First-principles data

r2SCAN run on Ca3V2O7 [Cmc21] finished: largest spin moment on one atom = 0.900 μB
PBEsol run on Ti4Cu3CaO12 [Im-3] finished: largest spin moment on one atom = 0.510 μB [experiment: ordered moment = 0.796 μB (for Cu, at 2 K, by neutron diffraction, on a single crystal)]